Task: estimate the r2SCAN meta-GGA result for CdSnS2 (P63mc).
Answer: computed minimum direct band gap 1.705 eV

Q: What does HSE12 give for the (0 1 0) face of monoclinic Ba2GeNAs (P21/m) (4.2 Å film)?
A: The computed minimum direct band gap is 1.405 eV.

Task: estimate the TASK result for the (0 0 1) face of cubic Ba-Ir compound BaIr2 (P4332) (5.0 Å film) (remark: doubtful: the gap is so narrow that the bands may be crossed or inverted).
Answer: computed minimum direct band gap 0.120 eV

Q: What does HSE06+D3 give for a 2D form of rhombohedral Bi2Se2Te (R3m) (2 layers)?
A: The computed minimum direct band gap is 0.883 eV.
Measurements on bulk Bi2Se2Te (alloy, R-3m) find a band gap of 0.25 eV (ARPES at 10-80 K).

Q: What does HSE06 hybrid DFT give for the (0 1 0) face of monoclinic ZrTiTe3 (zirconium titanium telluride) (P21/m) (5.7 Å film)?
A: The computed minimum direct band gap is 0.592 eV.

Task: estimate the HSE03+SOC result for the (110) surface of NbSeI (F-43m) (9.4 Å film).
Answer: computed minimum direct band gap 0.238 eV

Q: What does r2SCAN meta-GGA give for the (11-20) face of rhombohedral Sn5STe4 (R-3m) (8.8 Å film)?
A: The computed minimum direct band gap is 0.853 eV.

Task: estimate the HISS+SOC result for the (001) surface of Ba7Sb4O (C2/m) (9.7 Å film).
Answer: computed minimum direct band gap 1.750 eV

Q: What does HSE06 hybrid DFT give for the (0 0 1) face of monoclinic AuCuSeS3 (P21/m) (15.3 Å film)?
A: The computed minimum direct band gap is 1.750 eV.

Q: What does HSE06 hybrid DFT give for the (0 1 0) face of monoclinic MgCdTe2 (magnesium cadmium telluride) (Cm) (9.2 Å film)?
A: The computed minimum direct band gap is 2.768 eV.

Task: estimate the HSE06 hybrid DFT result for the (11-20) face of trigonal KTlAu2Te2 (potassium thallium gold telluride) (P-3m1) (7.0 Å film).
Answer: computed minimum direct band gap 1.635 eV

Q: What does r2SCAN+rVV10 give for the (1 1 0) face of monoclinic Ba2Nb2O7 (barium niobium oxide) (C2/m) (6.2 Å film)?
A: The computed minimum direct band gap is 4.520 eV.

Task: estimate the HSE06 hybrid DFT result for the (110) surface of Pb5SSe2Te2 (I4mm) (8.8 Å film).
Answer: computed minimum direct band gap 1.498 eV

Q: What does HSE06 hybrid DFT give for the (1 0 0) face of orthorhombic Ta2InSe2S2 (Imm2) (6.8 Å film) (remark: doubtful: the gap is so narrow that the bands may be crossed or inverted)?
A: The computed minimum direct band gap is 0.056 eV.

Task: estimate the HSE06 hybrid DFT result for the (11-20) face of rhombohedral Cs4BeP2 (cesium beryllium phosphide) (R-3m) (9.0 Å film).
Answer: computed minimum direct band gap 0.955 eV

Q: What does HLE17 give for the (11-20) face of trigonal Al2WO6 (aluminum tungsten oxide) (P-31m) (4.8 Å film)?
A: The computed minimum direct band gap is 3.058 eV.

Q: What does r2SCAN+D4 give for the (101) surface of Ca3Al2O6 (I4/mmm) (10.8 Å film)?
A: The computed minimum direct band gap is 4.041 eV.

Q: What does HSE06 hybrid DFT give for the (0 1 0) face of monoclinic La2NSeF (C2/m) (8.1 Å film)?
A: The computed minimum direct band gap is 2.631 eV.

Task: estimate the TASK result for a 2D form of monoclinic CaCdI4 (calcium cadmium iodide) (C2/m) (1 layer).
Answer: computed minimum direct band gap 3.830 eV

Q: What does HSE12s give for the (11-20) face of rhombohedral SrZrPI (R3m) (8.1 Å film)?
A: The computed minimum direct band gap is 0.227 eV.

Task: estimate the HSE06 hybrid DFT result for the (11-20) face of rhombohedral MgAgCl3 (magnesium silver chloride) (R-3) (13.0 Å film).
Answer: computed minimum direct band gap 4.381 eV

Task: estimate the HSE06 hybrid DFT result for the (1 0 0) face of orthorhombic Hg2SeTe (Pmn21) (13.4 Å film).
Answer: computed minimum direct band gap 1.031 eV

Task: estimate the GGA-PBEsol result for the (11-20) surface of Ge2HfTiO6 (R3m) (8.4 Å film).
Answer: computed minimum direct band gap 1.546 eV

Task: estimate the HSE06 hybrid DFT result for the (1 0 0) face of tetragonal MgZn4Se5 (magnesium zinc selenide) (I-4) (13.5 Å film).
Answer: computed minimum direct band gap 2.107 eV

Task: estimate the rSCAN result for the (0 1 0) face of orthorhombic lithium sulfide (Pnma) (5.6 Å film).
Answer: computed minimum direct band gap 3.521 eV

Task: estimate the HSE06 hybrid DFT result for the (10-10) face of trigonal In2Ga4As3Sb3 (P31m) (6.4 Å film).
Answer: computed minimum direct band gap 1.542 eV

Q: What does HISS+SOC give for orthorhombic Pb2CdSeTe2 (Imm2) (remark: doubtful: the gap is so narrow that the bands may be crossed or inverted)?
A: The computed minimum direct band gap is 0.933 eV.

Q: What does GW (G0W0 from HSE06) give for orthorhombic Mo2STe3 (Pmn21)?
A: The computed minimum direct band gap is 1.272 eV.

Q: What does HSE12+SOC give for La2PtN2 (I4/mmm)?
A: The computed minimum direct band gap is 0.238 eV.

Task: estimate the HLE17 result for a sheet of CoAlCl6 (C2) (2 layers).
Answer: computed minimum direct band gap 1.870 eV

Task: estimate the HISS+SOC result for the (1 1 0) face of tetragonal Ba2SeTe (P4/mmm) (6.8 Å film).
Answer: computed minimum direct band gap 2.795 eV

Q: What does EV93 give for the (11-20) face of rhombohedral YInSe2 (yttrium indium selenide) (R3m) (4.0 Å film)?
A: The computed minimum direct band gap is 2.227 eV.